Calculated properties

According to the RPA on formation and cohesion (on r²SCAN's orbitals), Al1 Cu4 Ti1 (space group P3m1) (remark: from hcp Ti) has a RPA formation energy of -0.124 eV atom⁻¹. At the r²SCAN level, CuCdAlTe3 (space group Cm) shows a shear modulus of elasticity of 21 GPa and a modulus of elasticity of 56 GPa. At the AFQMC on cohesion (against r²SCAN+rVV10) level, T2-MgAl2C2 shows an AFQMC correction to E_coh of -0.19 eV atom⁻¹. At the r²SCAN level, a (110)-oriented surface of Ga1 Ni1 Sn1 (space group F-43m) (nonmagnetic calculation) shows a surface energy γ of 1.05 J m-2. According to AFQMC on cohesion (with the RPA's size correction), antifluorite sodium monoxide has an E_coh (AFQMC) of 3.062 eV atom⁻¹ and a ratio of the correlation contribution to the total cohesive energy of 46 %. In experiments on it, the cohesive energy is 3.03 eV per atom (heats of formation). According to r²SCAN, Au1 In1 Se2 (space group R-3m) has a net spin moment of 0.00 μB per atom. According to r²SCAN, layered perovskite Sr2MoO4 (space group I4/mmm) has a volume of 14.2 Å^3/atom. At the HSE06 level, Sr2Nb2O7 (space group P21) shows a theoretical bandgap of 4.30 eV. Experiment gives Sr2Nb2O7 (phase not stated) a band gap of 3.9 eV (indirect, with tail to 3.4 eV, photoelectrolysis quantum efficiency). At the r²SCAN level, Cr1 Ni1 S4 Ti1 (space group Imma) shows a compression modulus of 88 GPa. According to r²SCAN, a (101)-oriented surface of Ca1 Li2 S4 Si1 (space group I-42m) has a surface energy γ of 0.52 J m-2. According to r²SCAN+U, Co1 Cu2 O5 Si1 (space group C2/m) has a compression modulus of 122 GPa. According to r²SCAN+U, Mg1 Mn1 O3 (space group R-3) has a cathodic limit vs. Li of 3.25 V and a specific capacity for the first step of reduction by lithium of 53 mAh/g. At the r²SCAN level, Mg8 Pd1 Pt2 (space group Immm) shows a formation energy from the elements of -0.56 eV atom⁻¹. At the r²SCAN level, Cu1 Ga1 S1 Se1 (space group I212121) (remark: the crystal is unstable) shows a decomposition energy for Se(s) loss of 0.85 eV per Se atom. At the r²SCAN+U+rVV10 level, α-oxovanadium(IV) sulfate shows a volume of 11.0 Å^3/atom. In the lab, VO(SO4) (P4/n) shows a volume of 11.48 Å³/atom (diffraction). At the HSE06 level, Fe1 Mg2 O6 Pt1 (space group R3) shows a modulus of elasticity (HSE06) of 201 GPa, a shear modulus of elasticity of 77 GPa and a bulk modulus K at the HSE06 level of 170 GPa.